ordered Ta₀.₅Nb₀.₅Te₀.₂₅Se₁.₇₅, two-dimensional crystal by r²SCAN → electronic density of states near the Fermi level (within about 0.2 eV) 0.590 states/eV per atom
HfTiVN3 in P3m1 by AM05 → formation enthalpy -1.76 eV/atom
ordered Hf₀.₅Ti₀.₅SSe, two-dimensional crystal, +0.8% uniaxial strain along a shortest lattice vector by PET-OMat-S (machine-learned potential) → energy relative to the unstrained structure 0.456 meV atom⁻¹, 2D uniaxial stress σ (positive in tension) 0.504 N/m
ordered GeSe₀.₅Te₀.₅ in Cm, #8, -1% biaxial strain in the (010) plane by PBE0@PBE → theoretical bandgap energy 1.21 eV
ordered Mg₀.₅Zn₀.₅O in R-3m, #166 by GGA-PBEsol → atomic volume 9.5 A^3/atom
nevskite (BiSe), -1.5% biaxial strain in the (0001) plane by PBE+D3(BJ) → relative change in the (0001) interplanar spacing 1.891 %
GeSc₂Se₄, two-dimensional crystal by HSE → theoretical bandgap energy 0.54 eV
SrFe₂PbO₆ in P4/mmm, #123, at 8 GPa by DFT-LDA → relative volume change -4.180 %
ordered In₀.₂₅Ga₀.₂₅Al₀.₅P in Pm, #6 by GGA-PBE → mass density 3.398 g/cm3, nearest-neighbor distance averaged over all atoms 2.399 Å, lattice parameter a 6.517 Å, b-axis length 3.959 Å, unit cell dimension c 6.863 Å, β angle of the conventional unit cell 90.02 deg
Hg₃Zn₃OTe₅ in P3m1, #156 by MACE-MPA-0+D3(BJ) (machine-learned potential) → atomic volume 29.3 A^3/atom
ordered Hf₀.₅Zr₀.₅O₂ in P-4m2, #115, +2.4% biaxial strain in the (001) plane by GGA-PBE → theoretical bandgap energy 3.82 eV
W4SSe7 in P3m1, -2% uniaxial strain along [11-20] by DFT-LDA → hole effective mass (harmonic mean over directions) 0.986 mₑ
Pt₂Bi₃As in P2₁, #4 by GGA-PBEsol → atomic volume 23.4 A^3/atom
TaRhIr₂ in P4/mmm, #123 by WC (remark: doubtful: it includes the strain energy of another functional's geometry) → formation enthalpy -0.66 eV/atom
high quartz (SiO₂), -0.5% biaxial strain in the (0001) plane by GGA-PBEsol (remark: doubtful) → hole effective mass (harmonic mean over directions) 2.931 mₑ
HfNbTi₂O₈ in Cm, #8 by GGA-PBEsol → lattice parameter a 12.42 Å, b-axis length 3.902 Å, unit cell dimension c 6.675 Å, mass density 5.317 g/cm3, nearest-neighbor distance averaged over all atoms 1.907 Å, β angle of the conventional unit cell 107.1 deg
Ga2PAs in P3m1, on the lattice of In2PAs by GFN1-xTB (tight binding) → lowest zone-center optical phonon frequency (negative if imaginary) 66.08 1/cm
PbSnAs₂ in P-6m2, #187, on the lattice of PbSnSb2 by rSCAN → ⟨v_F⟩ 5.939 10⁵ m/s
rhombohedral CrBr₃, -1.5% biaxial strain in the (0001) plane by vdW-DF-C09 → hole effective mass (harmonic mean over directions) 2.722 mₑ, maximum site-projected spin moment 3.051 Bohr magnetons; vs lab value: unstrained CrBr3 (rhombohedral BiI3 type, R-3): ordered moment 2.83 μB (for Cr, polarized neutron diffraction)
NbWO₄ in Pmn2₁, #31, +3.6% biaxial strain in the (001) plane by r²SCAN → electronic density of states near the Fermi level (within about 0.4 eV) 0.455 states/eV per atom
NaCuH₂S₂ in Pccm, #49, +0.5% biaxial strain in the (010) plane by mBJ → theoretical bandgap energy 2.67 eV
Mg₂Cd₄S₃Se₃ in P3m1, #156, at 2 GPa by r²SCAN → relative volume change -3.289 %
IrCoAl₂ in P4/mmm, #123 by GGA-PBEsol → lattice parameter a 2.922 Å, unit cell dimension c 5.792 Å, mass density 10.25 g/cm3, nearest-neighbor distance averaged over all atoms 2.499 Å, shortest Co nearest-neighbour distance 2.473 Å, d_max from Co to its first coordination shell 2.473 Å
TiN, -1% uniaxial strain along [110] by GFN1-xTB (tight binding) → atomic volume 9.1 A^3/atom; vs lab value: unstrained TiN (Fm-3m): volume 9.49 Å³/atom (diffraction)